Calculations on K$_2$CaSnO$_4$ in P2/m, monoclinic with G₀W₀@r2SCAN yield a calculated difference between the direct and fundamental G0W0 band gaps without excitonic effects of 0.00 eV. With PBE+U, we obtain for cubic TlMnCl$_3$ in Pm$\bar{3}$m, cubic a maximum magnetic moment on an individual atom of 4.47 Bohr magnetons, a saturation magnetic polarisation J$_s$ of 0.00 T and an energy change from FM to the most stable non-FM ordering of -26 meV per magnetic atom. In experiments on TlMnCl3 (phase not stated), the ordered moment is 4.7 μB (for Mn, 77 K). Calculations on Na2CuCoF6 in P21/c with r²SCAN yield a mean atomic volume of 12 A^3/atom. With r²SCAN, we obtain for ScNp$_2$O$_6$ in Immm, orthorhombic a formation energy from the elements of -3.6 eV/atom. With r2SCAN+U+rVV10, we obtain for TlMnO(OH)$_3$ in C2, monoclinic a volumetric mass density of 5.91 g/cm3 and a decomposition energy ΔE$_d$ (compound minus competing phases) of 53 meV per atom. Calculations on EuSO$_4$ in I4$_1$/a, tetragonal (gap: HSE06, wavelength: 589, thickness: 500) with r2SCAN with independent particles and HSE06's gap, at 589 nm yield a refractive index at 589 nm (for photon energies below the direct gap) of 1.76 and an optical birefringence at λ = 589 nm (provided ħω is below the direct bandgap) of 0.010. Calculations on K2WO4 in C2/m with r²SCAN yield a formation energy from the elements of -2.4 eV/atom. Measurements on K2WO4 (C2/m) find a formation enthalpy of -1582 kJ/mol (298.15 K, assessed thermochemical value). With r2SCAN+U, we obtain for Na$_2$CoCl$_4$ in Fd$\bar{3}$m, cubic a mean atomic volume of 24 A^3/atom. With PBE, we obtain for YFe$_2$Ge$_2$ in I4/mmm, tetragonal a mean atomic volume of 16 A^3/atom. Calculations on Fr$_2$CdNiF$_6$ in Fm$\bar{3}$m, cubic with r2SCAN+U yield a mean atomic volume of 17 A^3/atom. Calculations on post-aragonite BaCO$_3$ with PBE yield a net spin moment of 0.0 μB/atom. Calculations on FrVOF$_3$ in P4bm, tetragonal with r2SCAN+rVV10 yield a volumetric mass density of 5.84 g/cm3 and a decomposition energy ΔE$_d$ (compound minus competing phases) of 41 meV per atom. With rev-vdW-DF2, we obtain for SbNS2F6 in C2/m a formation energy from the elements of -1.5 eV/atom. With r2SCAN+rVV10, we obtain for InPaO4 in C2/c a decomposition energy ΔE$_d$ (compound minus competing phases) of -4 meV per atom. Calculations on C2N2SBr2 in P21/m with r²SCAN yield a mean atomic volume of 23 A^3/atom. With r²SCAN, we obtain for Li$_7$Sc$_2$U$_2$N$_8$ in I4/mmm, tetragonal a maximum magnetic moment on an individual atom of 0.08 Bohr magnetons, a saturation magnetic polarisation J$_s$ of 0.04 T, a magnitude of the spin polarization at the Fermi level of 50 % and an energy change from FM to the most stable non-FM ordering of 18 meV per magnetic atom. Calculations on KTaWO6 in R3 with r²SCAN yield a mean atomic volume of 16 A^3/atom. With r²SCAN, we obtain for LiPt$_2$ in P6$_3$/mmc, hexagonal a formation energy from the elements of -0.4 eV/atom. With r²SCAN, we obtain for ScBeP in I4$_1$md, tetragonal a mean atomic volume of 14 A^3/atom. With r2SCAN+U, we obtain for Cu$_2$CrO$_5$ in C2/c, monoclinic a volumetric mass density of 4.72 g/cm3. Calculations on Li$_7$Fe$_2$O$_2$Cl$_9$ in Immm, orthorhombic with r²SCAN yield a maximum magnetic moment on an individual atom of 3.69 Bohr magnetons, a saturation magnetic polarisation J$_s$ of 0.00 T and an energy change from FM to the most stable non-FM ordering of -224 meV per magnetic atom. Calculations on TlLu$_6$Sc$_5$O$_{18}$ in P2$_1$/c, monoclinic with r²SCAN yield a net spin moment of 0.0 μB/atom. Calculations on RbAu3Sn2 in P-1 with r²SCAN yield a net spin moment of 0.0 μB/atom. Calculations on LiCaYF$_6$ in P$\bar{3}$, trigonal with r²SCAN yield a volumetric mass density of 4.05 g/cm3 and a decomposition energy ΔE$_d$ (compound minus competing phases) of 24 meV per atom.